First-principles data

1. Ti3Ru2CoAl3 in P-62m: PBEsol+DMFT largest lasting moment of a d shell in the paramagnet 0.211 μB, largest instantaneous moment of a d shell 1.588 μB, mass enhancement of the quasiparticles 1.197
2. LaInOSe2 in Aem2: DFT (r2SCAN) formation energy -2.05 eV per atom
3. TiSnS2Se2 in P-3m1, at 6 GPa: HSE06+D3(BJ) lowest optical phonon at the zone centre (negative if imaginary) 53.62 cm⁻¹
4. SrBaNI in P-6m2: DFT (PBEsol) shear modulus (Hill average) 22.54 GPa, Young's modulus (Hill average) 57.61 GPa, elastic constant C11 71.25 GPa, elastic constant C12 30.89 GPa, elastic constant C13 25.35 GPa
5. GaAlTeS in P3m1, -0.8% biaxial strain in the (0001) plane: r2SCAN+D3(BJ) lattice constant a 3.805 Å, lattice constant c 8.188 Å, density 4.147 g/cm³, mean distance to the nearest neighbour 2.450 Å, shortest distance from S to its first shell of neighbours 2.374 Å, longest distance from S to its first shell of neighbours 2.374 Å
6. Ti2Ni2GeSi in P4mm: DFT (PBEsol) resistivity times mean free path, ρλ (in the basal plane) 29.90 10⁻¹⁶ Ω m², resistivity times mean free path, ρλ (along c) 23.15 10⁻¹⁶ Ω m², Poisson's ratio (Hill average) 0.279, longitudinal speed of sound in a polycrystal 6.680 km/s, transverse speed of sound in a polycrystal 3.701 km/s, elastic Debye temperature 517.2 K
7. TaSe2 in R-3m, -2.25% uniaxial strain along [11-20]: HSE06+D3(BJ) theoretical band gap 0.00 eV [expt.: unstrained TaSe2 (P63/mmc): band gap 0 eV (a metal, no gap)]
8. ordered K0.5Na1.5Te in P-4m2: DFT (PBEsol) lowest optical phonon at the zone centre (negative if imaginary) 56.43 cm⁻¹, mean electronic relative permittivity 4.186, mean lattice thermal conductivity at 300 K 0.982 W/(m K), lattice thermal conductivity across the c axis at 300 K 1.018 W/(m K), lattice thermal conductivity along the c axis at 300 K 0.910 W/(m K), mean lattice thermal conductivity at 300 K with a single isotope of each element 0.985 W/(m K)
9. BaSi2 in P4332, +1.2% biaxial strain in the (001) plane: DFT (r2SCAN) density 4.138 g/cm³, mean distance to the nearest neighbour 2.768 Å, shortest distance from Si to its first shell of neighbours 2.460 Å, longest distance from Si to its first shell of neighbours 2.470 Å, strain normal to the (001) plane -0.939 % [expt.: unstrained BaSi2 (orthorhombic BaSi2 type, Pnma): density 3.68 g/cm³]
10. CuAgGaBO4 in I-4: hybrid DFT (HSE06) volume 10.5 Å³ per atom
11. ZrSi2 in Cmcm: hybrid DFT (HSE06) density of states within about 0.2 eV of the Fermi level 0.196 states/eV per atom
12. ZnPb2SnTe4 in P2/m: hybrid DFT (HSE06) density of states within about 0.2 eV of the Fermi level 0.062 states/eV per atom
13. CsCl in P6_3/mmc: hybrid DFT (HSE06) (remark: without LO-TO splitting) highest zone-center phonon frequency 135 cm⁻¹ [expt.: CsCl (Pm-3m): highest zone-centre phonon 101 cm⁻¹ (film, far-infrared transmission)]
14. CdSn3O4 in Amm2, +2% biaxial strain in the (001) plane, other dimensions held: vdW-DF2 energy relative to the unstrained cell 5.947 meV/atom, mean in-plane stress, positive in tension 2.184 GPa
15. TiNbVBi in I4/mmm, +1% biaxial strain in the (100) plane: hybrid DFT (HSE06) (remark: without LO-TO splitting) highest zone-center phonon frequency 254 cm⁻¹
16. In2SSe2 in Imm2: TASK mean electron effective mass 0.24 electron masses
17. Sr2Ag2PAs in P-6m2, at 1 GPa: r2SCAN0 theoretical smallest direct gap 1.639 eV
18. SrPt2Hg3 in P6/mmm: MACE-MPA-0 (machine-learned potential) (remark: without LO-TO splitting) highest zone-center phonon frequency 146 cm⁻¹
19. ScNiAl2 in Cmcm: DFT (PBEsol) formation energy -0.67 eV per atom
20. CdZnSeTe in Cc: DFT (r2SCAN) (remark: without LO-TO splitting) highest zone-center phonon frequency 204 cm⁻¹
21. Mg2SiO4 in P-3m1, +1.2% uniaxial strain along [1-100]: DFT (PBEsol) lowest optical phonon at the zone centre (negative if imaginary) 146.3 cm⁻¹, mean electronic relative permittivity 2.894, long-wavelength refractive index (mean over directions) 1.701 [expt.: unstrained Mg2SiO4 (forsterite): refractive index 1.67 (at 589 nm, single value for birefringent crystal)]
22. LiRbNa2S2 in P4mm: DFT (r2SCAN) volume 25.1 Å³ per atom
23. InAl5AsSb5 in P3m1, at 6 GPa: DFT (PBEsol) volume 26.5 Å³ per atom
24. TaNbCuAl3 in R3m, -2% uniaxial strain along [1-100]: DFT (PBEsol) volume 14.6 Å³ per atom